First-principles data

SnSi3 (P-3m1), (10-10) surface, 10.5 Å film, hydrogen-capped
functional: revTPSS
remark: doubtful: it includes the strain energy of another functional's geometry
surface energy relative to the bulk and H2 molecules: 0.062 J/m²

BN (P-6m2), two-dimensional crystal, 1-layer-thick film
functional: PBE0@PBE
computed band gap: 6.3 eV
expt.: BN (P-6m2): optical gap = 6.1 eV (film, 1 layer, 10 K, deep-UV reflectance and photoluminescence)

PbS, film with its surfaces parallel to the (001) planes, thickness ≈ 15 Å, Cd substituted for the outermost Pb
functional: PBEsol+U
work function: 4.9 eV

(110) GaAs surface, thickness t = 22.4 Å
functional: PBEsol
ionization potential: 4.9 eV
expt.: ionisation energy = 5.5 eV (zinc blende, single crystal, (110) face, cleaved in UHV)

GeSiN2O (Cm), neutral germanium vacancy (V_Ge), 30-atom host supercell
functional: PBE
remark: doubtful
largest spin moment on one atom: 0.658 μB

(010) Ni2GeSi surface (P21/m), thickness t = 5.1 Å
functional: PBE
mean distance to the nearest neighbour: 2.284 Å
distance between the film's outermost nuclei: 3.507 Å
shortest distance between two atoms: 2.255 Å

MoWSTe3 (P3m1), neutral tellurium vacancy (V_Te) (site 3 of 3), 24-atom host supercell
functional: r2SCAN+rVV10
remark: doubtful
net spin moment of the cell: 0.125 μB
largest spin moment on one atom: 0.032 μB

B27 TiSi
functional: PBE
lattice constant a: 6.538 Å
lattice constant b: 3.650 Å
lattice constant c: 5.011 Å
expt.: a = 6.55, b = 3.64, c = 4.99 Å (published cell of synthetic TiSi, on the paper's own axes)